DFT results

Crystal; Symmetry; System; Theory; Remark; Result; experimental value
wurtzite CdSe; -; at 1 gigapascals; HSE06 hybrid DFT; -; theoretical minimum direct band gap 1.356 eV; CdSe (P63mc) at ambient pressure: band gap = 1.75 eV (298 K)
MoSiAs; P4/nmm; -; PET-OMAD-S (machine-learned potential); -; formation enthalpy -0.37 eV/atom; -
CdSb2O6; P-31m, No. 162; -; PET-OMat-S (machine-learned potential); -; "directionally averaged lattice thermal conductivity κL at 300 K 6.907 W/m·K; κL (⊥ c, 300 K) 8.446 W/m·K; κL along the c axis at 300 K 3.830 W/m·K; average lattice thermal conductivity of the isotopically pure crystal at 300 K 6.981 W/m·K"; -
GaAs; -; -; PBE0@PBE; -; theoretical minimum direct band gap 1.937 eV; band gap = 1.5 eV (zincblende)
BN; F-43m; -2.4% uniaxial strain along [110]; GW (G0W0 from PBE); -; theoretical minimum direct band gap 10.65 eV; BN (hexagonal (h-BN), P63/mmc): smallest direct gap = 6.4 eV (film, 300 K, photocurrent spectroscopy)
wurtzite CdS; -; at 3 gigapascals; DFT (PBEsol); -; incompressibility 75 GPa; CdS (P63mc) at ambient pressure: bulk modulus = 61.5 GPa
KCl; -; at 8 gigapascals; DFT (PBEsol); doubtful; electron effective mass 0.56 m0; KCl (Fm-3m) at ambient pressure: electron mass = 0.922 m_e (polaron mass, low temperature, cyclotron resonance)
Na3OI; Pm-3m; -; PBEsol+D3(BJ); -; theoretical E_gap 2.33 eV; -
Ti2Mo; P-3m1; -; DFT (PBEsol); -; atomic volume 15.7 Å3/atom; -
beta′-AgMg; -; -; DFT (PBEsol); -; atomic volume 17.7 Å3/atom; volume = 18.00 Å³/atom (diffraction)
CuIr3; P-6m2, No. 187; -; PET-OMAD-S (machine-learned potential); -; formation enthalpy 0.08 eV/atom; -
Sn3Se2Te; P-3m1, No. 164; -; PET-OMAD-S (machine-learned potential); without LO-TO splitting; maximum zone-center phonon frequency (no LO-TO splitting) 145 cm^-1; -
NaNCO; R3m, No. 160; (0001) biaxial strain, ε = +1%; r2SCAN meta-GGA; -; strain component in the direction normal to (0001) -0.467 %; -
fluorite-type PtSn2; Fm-3m; -; rSCAN; -; "N(E) within ~0.2 eV of EF 0.315 states/eV per atom; average Fermi velocity 9.573 10⁵ m/s"; -
wurtzite InP; -; -; PET-OMAD-S (machine-learned potential); -; atomic volume 25.4 Å3/atom; InP (F-43m): volume = 25.03 Å³/atom (diffraction)
A15 IrV3; Pm-3n, No. 223; -; vdW-DF-C09; -; N(E) within ~0.2 eV of EF 0.709 states/eV per atom; -